According to r2SCAN, 4H-zinc sulphide (+3.6% shear strain between [0001] and [1-100]) has an electron band mass of 0.20 m_e. In the lab, unstrained ZnS (phase not stated) shows an electron mass of 0.28 m_e (300 K).

According to SCAN, TiK2PoO6 (Fm-3m, #225) (remark: doubtful: the gap is so narrow that the bands may be inverted) has a hole conductivity effective mass (directional harmonic mean) of 1.297 m_e.

At the SevenNet-0 (machine-learned potential) level, LaRhZn (P-62m) shows a lowest q = 0 optical phonon frequency ν_opt (minus sign if imaginary) of 58.65 cm^-1.

At the LDA level, AlCuNiAg (Pmmm, #47) shows a calculated E_gap of 0.00 eV.

According to PBEsol, LaCaN (P4/nmm, #129) has a calculated E_gap of 0.00 eV.

At the B1WC level, AlCuSTe (Ama2, #40) (remark: doubtful: it includes the strain energy of another functional's geometry) shows an E − E(I212121 ordering) of 43.49 meV per atom.

According to SOGGA, CrRb3Te4 (I-43m, #217) (-1.5% biaxial strain in the (001) plane, other dimensions held) has a net magnetization of 0.12 μ_B/atom.

At the PET-OMat-S (machine-learned potential) level, MnMoAs (P-43m, #215) shows a bulk elastic modulus of 174 GPa.

According to TM, ZnPt6Sb (P4/mmm, #123) (+1.2% biaxial strain in the (001) plane) has an average DOS within approximately ±0.2 eV of the Fermi level of 0.560 states/eV per atom.

According to r²SCAN+SOC, A15 AlV3 has an average DOS within approximately ±0.2 eV of the Fermi level of 1.819 states/eV per atom.

According to PBEsol, LiNbO3 (lithium niobate) (C2/m, #12) has a bulk elastic modulus of 82 GPa. In the lab, LiNbO3 (trigonal, R3c) shows a bulk modulus of 114.9 GPa (single crystal, 293 K, Hill average of single-crystal constants, adiabatic, resonance).

At the LDA level, InSb (Cmcm) shows an average volume per atom of 27.1 A^3/atom. Experiment gives InSb (F-43m) a volume of 34.12 Å³/atom (diffraction).